{"formula": "MgAuCuGa", "sg": "F4̄3m", "xc": "DFT (PBEsol)", "atomic volume [Å3/atom]": 15.2}
{"formula": "triclinic CaGe₂O₅", "xc": "DFT (PBEsol)", "atomic volume [Å3/atom]": 11.4, "experimental value": "volume = 11.35 Å³/atom (diffraction)"}
{"formula": "Mg₂Zn₃S₅", "sg": "R3m", "xc": "r2SCAN+D3(BJ)", "atomic volume [Å3/atom]": 20.5}
{"formula": "CdZn₂SSe₂", "sg": "Cm", "case": "uniaxial strain ε = +3% along [100]", "xc": "rev-vdW-DF2", "atomic volume [Å3/atom]": 24.4}
{"formula": "SrCa2SSe2", "sg": "Immm", "case": "-2.4% biaxial strain in the (001) plane", "xc": "DFT (PBEsol)", "atomic volume [Å3/atom]": 24.9}
{"formula": "Rh2PdSi2", "sg": "P4/mbm", "xc": "HSE06 hybrid DFT", "atomic volume [Å3/atom]": 13.2}
{"formula": "Sc3AlN4", "sg": "R-3m", "case": "+1% biaxial strain in the (0001) plane", "xc": "DFT (PBEsol)", "atomic volume [Å3/atom]": 10.6}
{"formula": "Zn3Al", "sg": "Pm-3m", "xc": "DFT (PBEsol)", "atomic volume [Å3/atom]": 14.8}
{"formula": "GeSnSTe", "sg": "C2/m", "xc": "HISS", "atomic volume [Å3/atom]": 26.0}
{"formula": "CaScLi₂Ga₂", "sg": "P3̄m1", "xc": "DFT (PBEsol)", "atomic volume [Å3/atom]": 20.1}
{"formula": "Ba₂Cd₂Au₄ZnAg", "sg": "C222", "xc": "vdW-DF-cx", "atomic volume [Å3/atom]": 23.9}
{"formula": "MnS", "sg": "I4̄m2", "xc": "r2SCAN0", "atomic volume [Å3/atom]": 22.3, "experimental value": "MnS (F-43m): volume = 21.95 Å³/atom (diffraction)"}
{"formula": "Hf₂ZrS₃Se₃", "sg": "P3m1", "case": "at 2 GPa", "xc": "rVV10", "atomic volume [Å3/atom]": 23.2}
{"formula": "MnCo₂Ni₂", "sg": "C2/m", "xc": "DFT (PBEsol)", "atomic volume [Å3/atom]": 10.5}
{"formula": "Mg₂Cd₃Se₅", "sg": "I4̄m2", "case": "under biaxial strain of -0.5% in the (001) plane", "xc": "r2SCAN+rVV10", "atomic volume [Å3/atom]": 27.3}
{"formula": "Mg2Cd2ZnSe5", "sg": "I-4m2", "xc": "r2SCAN meta-GGA", "atomic volume [Å3/atom]": 26.5}
{"formula": "K₂CaTa₂O₇", "sg": "I4/mmm", "xc": "r2SCAN meta-GGA", "atomic volume [Å3/atom]": 14.1}
{"formula": "YLuVAsO8", "sg": "I-4m2", "xc": "r2SCAN meta-GGA", "atomic volume [Å3/atom]": 12.9}
{"formula": "WC-type NbN", "case": "at 5 GPa", "xc": "PET-OMAD-S (machine-learned potential)", "atomic volume [Å3/atom]": 10.5, "experimental value": "NbN (P-6m2) at ambient pressure: volume = 10.44 Å³/atom (diffraction)"}
{"formula": "Sc6N3S2O", "sg": "C2/m", "xc": "SevenNet-l3i5 (machine-learned potential)", "atomic volume [Å3/atom]": 13.4}
{"formula": "LaBiO₂I₂", "sg": "P4mm", "xc": "r2SCAN-L", "atomic volume [Å3/atom]": 26.3}
{"formula": "Ba₂As", "sg": "I4/mmm", "case": "under biaxial strain of +3% in the (100) plane", "xc": "HSE03", "atomic volume [Å3/atom]": 40.0, "experimental value": "unstrained Ba2As (I4/mmm): volume = 38.07 Å³/atom (diffraction)"}
{"formula": "Zr₂Hf₂CoIrSi₄", "sg": "C222", "xc": "r2SCAN meta-GGA", "atomic volume [Å3/atom]": 16.9}
{"formula": "Pb₃Hg₂SSe₄", "sg": "R3m", "xc": "HISS", "atomic volume [Å3/atom]": 33.9}
{"formula": "Al2C", "sg": "P63/mmc", "xc": "HISS", "atomic volume [Å3/atom]": 12.9}
{"formula": "Ta₅W₃", "sg": "P4/mmm", "xc": "rMS-RPBEl", "atomic volume [Å3/atom]": 16.9}
{"formula": "In3SbTe2", "sg": "Immm", "case": "at 1 GPa", "xc": "PET-OMat-S (machine-learned potential)", "atomic volume [Å3/atom]": 29.7}
{"formula": "SrPb₃S₄", "sg": "R3̄m", "case": "uniaxial strain ε = -1% along [11̄00]", "xc": "r2SCAN meta-GGA", "atomic volume [Å3/atom]": 26.9}
{"formula": "rock-salt TaC", "sg": "Fm-3m", "xc": "MS-PBEl", "atomic volume [Å3/atom]": 11.1, "experimental value": "volume = 11.04 Å³/atom (diffraction)"}
{"formula": "HfZr₂Se₃S₃", "sg": "P1", "xc": "SCAN+rVV10", "atomic volume [Å3/atom]": 24.2}
{"formula": "InSnBi", "sg": "Cm", "xc": "HSE06 hybrid DFT", "atomic volume [Å3/atom]": 28.4}
{"formula": "Mg₃Hf₃Cu₃ZnIn₂", "sg": "Imm2", "xc": "r2SCAN meta-GGA", "atomic volume [Å3/atom]": 17.8}